Simulation summary

HSE06@PBE run on MgO2Zn (P4/mmm) finished: calculated band-gap energy = 3.48 eV; vs measured: MgO2Zn (alloy, P63mc): band gap 4.5 eV (film)
HSE06@PBE run on germanium carbide (R-3m), +2.4% biaxial strain in the (0001) plane, other dimensions held finished: calculated band-gap energy = 1.38 eV
GW (G0W0 from PBE) run on AlAsB2P2 (I-4m2), +1.5% uniaxial strain along [001] finished: calculated band-gap energy = 1.10 eV
PBE+rVV10L run on CMoN2Ti2 (I4mm) finished: calculated band-gap energy = 0.00 eV
BLYP run on Ag2Mo (Immm) finished: calculated band-gap energy = 0.00 eV
GW (G0W0 from PBE) run on HfPdSi (F-43m) finished: calculated band-gap energy = 1.05 eV
HSE run on marcasite-type iron diselenide finished: calculated band-gap energy = 1.42 eV; vs measured: band gap 1.0 eV (orthorhombic)
HSE03 run on Ga2N4ScY (P4mm) finished: calculated band-gap energy = 1.35 eV
r²SCAN run on HfN2Ti (R3m), on the lattice of HfZrN2 finished: calculated band-gap energy = 0.00 eV
WC run on tetragonal lithium indium oxide finished: calculated band-gap energy = 1.91 eV; vs measured: band gap 4.0 eV (tetragonal, powder, UV-vis diffuse reflectance)
GW (G0W0 from PBE) run on LiORb (P4/nmm) finished: calculated band-gap energy = 2.16 eV
GW (G0W0 from PBE) run on gold(I) sulfide (Pn-3m), +1% biaxial strain in the (001) plane finished: calculated band-gap energy = 2.42 eV
GGA-PBEsol run on AlGa3N4 (I-42m) finished: calculated band-gap energy = 2.30 eV; vs measured: Al0.25Ga0.75N (alloy): optical gap 4.2 eV (film, nanostructure, 10 K, approximate absorption edge, waveguide layer in GaN quantum dot heterostructure, photoluminescence excitation)
GW (G0W0 from PBE) run on anatase HfO2 (I41/amd) finished: calculated band-gap energy = 6.35 eV; vs measured: HfO2 (phase not stated): band gap 6.0 eV (gate dielectric)
HSE06@PBE run on RbLiI2 (P4/mmm) finished: calculated band-gap energy = 4.08 eV
GW (G0W0 from PBEsol) run on cubic boron arsenide (F-43m) finished: calculated band-gap energy = 1.76 eV; vs measured: band gap 1.82 eV (cubic (zinc blende), single crystal, 300 K, UV-visible absorption)
vdW-DF2 run on MoNSiW (Pmm2) finished: calculated band-gap energy = 0.00 eV
HSE06@PBE run on zinc-blende CdTe (F-43m), +3.6% biaxial strain in the (001) plane, other dimensions held finished: calculated band-gap energy = 1.13 eV; vs measured: unstrained CdTe (F-43m): band gap 1.44 eV
GGA-PBEsol run on Pt (Fm-3m), -3% biaxial strain in the (001) plane finished: calculated band-gap energy = 0.00 eV; vs measured: unstrained Pt (Fm-3m): band gap 0 eV (a metal, no gap)
GGA-PBEsol run on Ta3Ti (Cmmm), on the lattice of TiMo3 finished: calculated band-gap energy = 0.00 eV
r²SCAN run on AsB2Sb (P-4m2), -2.25% biaxial strain in the (001) plane, other dimensions held finished: calculated band-gap energy = 0.76 eV
HSEsol run on orthorhombic silicon disulfide, +3.6% uniaxial strain along [100], other dimensions held finished: calculated band-gap energy = 3.75 eV
GGA-PBE run on rock-salt sodium iodide, at 1 GPa finished: calculated band-gap energy = 3.93 eV; vs measured: NaI (Fm-3m) at ambient pressure: band gap 5.9 eV
GW (G0W0 from PBE) run on perovskite potassium magnesium fluoride (Pm-3m) finished: calculated band-gap energy = 11.34 eV